First-principles data

AgCuFe2O4 (P-6m2), neutral Ag-on-Fe antisite, 32-atom cell; r²SCAN+rVV10; maximum site-projected spin moment: 4.048 μB
VTaMo2O10 (P4mm); HSE12; maximum site-projected spin moment: 0.889 μB
tetragonal CaRuO$_4$ (I4$_1$); r²SCAN+rVV10; maximum site-projected spin moment: 0.905 μB
LiCrSe2, (11-20) film, about 7 Å thick ({110} on the underlying cubic axes), with Cu for the outermost Li; EV93; maximum site-projected spin moment: 3.112 μB
trigonal Hf$_2$ZrSnSe$_8$ (P3m1), In substitutional on Sn (In$_{\mathrm{Sn}}$), 1 in every 4 substituted; r²SCAN+D3(BJ); maximum site-projected spin moment: 0.118 μB
rhombohedral K$_2$SrBe$_2$F$_8$ (R$\bar{3}$m), Ga substitutional on Be (Ga$_{\mathrm{Be}}$), 1 in every 8 substituted; r²SCAN+D3(BJ) (remark: doubtful: differences from other cells or methods may come from unequal k-meshes, smearings or other settings); maximum site-projected spin moment: 0.169 μB
orthorhombic MnZn$_2$N$_3$ (Cmc2$_1$), (100) facet, 4.7 Å thick; HSE03 (remark: not the ground state); maximum site-projected spin moment: 1.927 μB
trigonal TlMnSbI$_6$ (P312); optB88-vdW; maximum site-projected spin moment: 4.556 μB
ScCoGe, (10$\bar{1}$0) surface slab, about 11 Å thick, orientation given in the ordered crystal's axes, with hafnium in place of the outermost scandium; PBEsol (remark: doubtful); maximum site-projected spin moment: 0.392 μB
trigonal KFeMo$_2$O$_8$ (P$\bar{3}$m1), (10$\bar{1}$0) facet, 14.8 Å thick; r²SCAN+rVV10; maximum site-projected spin moment: 4.084 μB
orthorhombic CoZnSnO4 (Imma); r²SCAN+rVV10; maximum site-projected spin moment: 2.621 μB
LaCo2AsN (Cmcm); HSEsol; maximum site-projected spin moment: 1.953 μB
M'-GdTaO$_4$, (010) facet, 10.9 Å thick; HSE06; maximum site-projected spin moment: 6.931 μB
hexagonal perovskite RbCoCl$_3$ (P6$_3$/mmc); HSE06; maximum site-projected spin moment: 2.710 μB [measured: ordered moment = 3.19 μB (for Co, give or take 0.14, the moment's component along c, at 1.5 K, by neutron diffraction, on a powder)]
trigonal CsScMnBr$_6$ (P312), (11$\bar{2}$0) facet, 13.6 Å thick; HISS; maximum site-projected spin moment: 4.703 μB
hexagonal BaMnCO$_3$F$_2$ (P6$_3$/m); r²SCAN; maximum site-projected spin moment: 4.310 μB